DFT results

| compound | space group | system | method | remark | result | experimental value |
|---|---|---|---|---|---|---|
| WPd2NiGe2 | P-4m2 | pressure: 3 GPa | PBEsol | - | density of states within about 0.2 eV of the Fermi energy 1.017 states/eV per atom | - |
| Pd3Cu2In2 | C2/m | - | PBEsol | - | density of states within about 0.2 eV of the Fermi energy 0.356 states/eV per atom | - |
| PuGe3 | Pm-3m | - | r2SCAN | not the ground state | formation energy -0.4 eV per atom | - |
| BN | P-6m2 | +3% [1-100] uniaxial strain | rev-vdW-DF2 | - | volume per atom 9 Å3/atom | unstrained BN (F-43m): volume 5.91 Å³/atom (diffraction) |
| HgGeH6 | Fm-3m | - | SevenNet-l3i5 (machine-learned potential) | - | bulk modulus K 50 GPa | - |
| AlGaO3 | C2/c | - | HSE06 | - | volume per atom 10 Å3/atom | - |
| Li2O | P42/mnm | - | r2SCAN | - | electron band mass 0.58 m₀ | - |
| B6PAs3Sb2 | P3m1 | - | r2SCAN | - | formation energy 0.1 eV per atom | - |
| Ba4Zn2PNAs2 | Pm | -0.5% (001) biaxial strain | PBEsol | - | electron band mass 0.31 m₀ | - |
| Cd2Mg5S7 | R3m | - | HSE06 | - | calculated energy gap 3.2 eV | - |
| B4BiAsSb2 | Amm2 | -1.6% biaxial strain in the (001) plane | PBEsol | - | median of the optical transition energies 4.626 eV; E(ε) − E(0) 6.468 meV per atom; ⟨σ∥⟩ (tension positive) -3.678 GPa | - |
| ZrO2 | P3121 | keeping the TiO2 lattice | PBEsol | - | direction-averaged hole mass mh (harmonic mean) 2.737 m₀ | - |